Simulation summary

1. pyrochlore yttrium ruthenate, -3% biaxial (001) strain at constant perpendicular cell length: PBEsol+DMFT largest persistent d-electron local moment in the paramagnet 1.593 μB, largest instantaneous d-shell moment m_inst 2.031 μB, quasi-particle mass in units of the bare band mass 4.288
2. tetragonal Fe2Pt5Zn (I4/mmm), spin-unpolarized: LDA density of states within about 0.4 eV of the Fermi energy 1.422 states/eV per atom
3. RhCo3N (Pm-3m): PET-OMat-S (machine-learned potential) heat of formation 0.04 eV per atom
4. γ-TiCu (P4/nmm): LDA volume per atom 13.4 Å3/atom; vs experimental value: volume = 14.22 Å³/atom (diffraction)
5. Cs2LiRhF6 (P-3m1): WC (remark: doubtful: it includes the strain energy of another functional's geometry) heat of formation -2.37 eV per atom
6. tetragonal Sc4WMn5 (P4/mmm), ferromagnetic order: PBEsol (remark: doubtful) total magnetic moment per atom 0.52 μB/atom
7. trigonal BaAl2Zr2O8 (P-3): GW (G₀W₀@PBEsol) theoretical energy gap 6.04 eV
8. tetragonal Zn2SnSiP4 (I-4): HSE06 (remark: without LO-TO splitting) highest-frequency Γ mode without LO–TO splitting 470 1/cm
9. triclinic Sn2GeTeSe3 (P1): r²SCAN unit cell dimension a 3.987 angstrom, lattice constant b 7.086 angstrom, c lattice constant 7.768 angstrom, crystal density 5.863 g/cm^3, mean distance to the closest neighbouring atom 2.797 angstrom
10. C16H11BrO (P21/c), at 3 GPa: r2SCAN+D3(BJ)-ATM volume per atom 8.9 Å3/atom; vs experimental value: C16H11BrO (P21/c) at ambient pressure: volume = 10.64 Å³/atom (153 K, diffraction)
11. InSeS (C2/m): LDA (remark: without LO-TO splitting) highest-frequency Γ mode without LO–TO splitting 321 1/cm
12. stannite Cu2ZnGeSe4 (I-42m), at 1 GPa: r²SCAN unit cell dimension a 5.554 angstrom, c lattice constant 11.14 angstrom, crystal density 5.614 g/cm^3, mean distance to the closest neighbouring atom 2.395 angstrom, min. Cu–1NN distance 2.381 angstrom, distance from Cu to its farthest first-shell neighbor 2.381 angstrom; vs experimental value: Cu2ZnGeSe4 (I-42m) at ambient pressure: a = 5.606 Å (reported as stannite, Cu/Zn disorder likely, X-ray diffraction); Cu2ZnGeSe4 (tetragonal stannite, I-42m) at ambient pressure: density = 5.54 g/cm³ (calculated from X-ray cell)
13. orthorhombic CrIr5 (Cmmm), magnetic moments in a 120° spiral: LDA (remark: doubtful: it includes the strain energy of another functional's geometry) magnetic energy difference ΔE vs. the FM-start calculation 18.75 meV per Cr atom
14. Li2HCl (R-3m): SCAN (remark: doubtful) direction-averaged hole mass mh (harmonic mean) 0.870 mₑ
15. cubic Laves phase lanthanum dialuminide (Fd-3m): r²SCAN bulk modulus 71 GPa; vs experimental value: bulk modulus = 69 GPa
16. NaGaSi (P4/nmm): LDA volume per atom 20.0 Å3/atom
17. orthorhombic MnCoNi4 (Pmmm): PBEsol unit cell dimension a 2.458 angstrom, lattice constant b 3.466 angstrom, c lattice constant 7.407 angstrom, crystal density 9.172 g/cm^3, mean distance to the closest neighbouring atom 2.448 angstrom
18. tetragonal indium orthovanadate (I4_1/a), +4.5% shear deformation between [100] and [001]: rMS-RPBEl theoretical minimum vertical band gap 2.106 eV
19. cubic SrTiPb2O6 (F-43m): SevenNet-0 (machine-learned potential) volume per atom 13.9 Å3/atom
20. trigonal Li2Ta2Se3S (P3m1): LDA direction-averaged hole mass mh (harmonic mean) 0.645 mₑ
21. Cd3Zn2S5 (I-4m2): PBEsol stiffness matrix element C33 89.14 GPa, stiffness matrix element C44 31.39 GPa, νH 0.351, polycrystalline longitudinal sound velocity 4.590 km s⁻¹, isotropic aggregate VS 2.201 km s⁻¹, θD^el 261.2 K
22. NbS (P-6m2), +1% biaxial strain in the (10-10) plane: PET-MAD-S 1.6 (machine-learned potential) energy relative to the unstrained structure 2.843 meV/atom, average in-plane stress (σxx + σyy)/2 (tensile > 0) 2.811 GPa
23. triclinic Zn5Te2SSe2 (P1), P1-ordered, unlike-pair fraction 61%: PET-OMAD-S (machine-learned potential) volume per atom 23.8 Å3/atom
24. cubic platinum ditelluride (Pa-3): r2SCAN+D3(BJ) crystal density 10.34 g/cm^3, mean distance to the closest neighbouring atom 2.723 angstrom, unit cell dimension a 6.614 angstrom, smallest separation between any platinum atom and another atom 2.723 angstrom; vs experimental value: PtTe2 (CdI2 type, P-3m1): density = 9.8 g/cm³ (single crystal, slightly Pt-deficient, trace S, hydrostatic weighing)